Simulation summary

r²SCAN predicts that Ta incorporated on the Nb sublattice (Ta_{Nb}) in monoclinic AlNbO4 [#12] (site fraction 1/6) has a computed largest gap near EF of 4.066 eV and a computed energy gap between occupied and unoccupied states of 4.066 eV. DD-PBE0 gives chalcopyrite CuGaS2 [I-42d] a computed largest gap near EF of 1.889 eV and a computed energy gap between occupied and unoccupied states of 1.889 eV. In experiments on it, the band gap is 2.5 eV (10 K, free-exciton photoluminescence).